Calculated properties

CaPd3O4 (Pm-3n) / r2SCAN / formation energy: -1.35 eV/atom
huntite-type YSc3(BO3)4 / r2SCAN / volume: 10.8 Å3/atom
Ba3AlS4Cl (Pnma) / r2SCAN+rVV10 / volume: 27.4 Å3/atom; vs observed: volume 27.31 Å³/atom (296 K, diffraction)
Ra2AcBiO6 (C2/m) / r2SCAN / volume: 18.3 Å3/atom